- Tl3Si26 (P-3m1, No. 164): r2SCAN+rVV10 atomic volume 21.2 Å³ per atom
- PtAg2 (Immm, No. 71): r2SCAN+rVV10 atomic volume 16.2 Å³ per atom
- ScVRu2 (Fm-3m): r2SCAN atomic volume 14.6 Å³ per atom
- V4Os (P42/m, No. 84): r2SCAN atomic volume 13.4 Å³ per atom
- Sr5NiPd2Zn2 (Cmc21, No. 36): r2SCAN atomic volume 28.7 Å³ per atom
- Bi2ZnV2O9 (Cmc21): r2SCAN+rVV10 atomic volume 12.6 Å³ per atom
- PtP2O6 (C2/c, No. 15): r2SCAN atomic volume 13.9 Å³ per atom
- Ba2PdGe2Si (Pmm2): r2SCAN+rVV10 atomic volume 26.4 Å³ per atom
- DyFeSi (P4/nmm, No. 129): r2SCAN atomic volume 18.0 Å³ per atom
- LaIrO4 (P21/c, No. 14): r2SCAN atomic volume 13.3 Å³ per atom
- YMg3BeB27 (Cm, No. 8): r2SCAN atomic volume 8.2 Å³ per atom
- Pr2SnS5 (Pbam, No. 55): r2SCAN atomic volume 22.4 Å³ per atom; vs experiment: volume = 21.63 Å³/atom (293 K, diffraction)